Calculated properties

Crystal, Symmetry, System, Theory, Result, observed
hafnium titanium nitride HfTi2N, #65, -, mBEEF, volume 14.5 Å³ per atom, -
copper bismuth tungsten oxide CuBiW2O8, #1, at 5 GPa, PBEsol, lattice constant a 4.937 Å; lattice constant b 6.069 Å; lattice constant c 5.904 Å; density 8.534 g/cm³; mean distance to the nearest neighbour 1.877 Å; shortest distance from Bi to its first shell of neighbours 2.294 Å, "CuBiW2O8 (P1): a = 6.074, b = 6.083, c = 5.006 Å (crystal structure determination, on the paper's own axes)"
tetragonal BaCoS2, -, -, r2SCAN, energy of formation -1.41 eV per atom, -
scandium cobalt aluminum oxide Sc2CoAlO6, #146, -, SevenNet-l3i5 (machine-learned potential), elastic constant C44 43.97 GPa; Poisson's ratio (Hill average) 0.387; longitudinal speed of sound in a polycrystal 7.128 km/s; transverse speed of sound in a polycrystal 3.056 km/s; elastic Debye temperature 468.0 K, -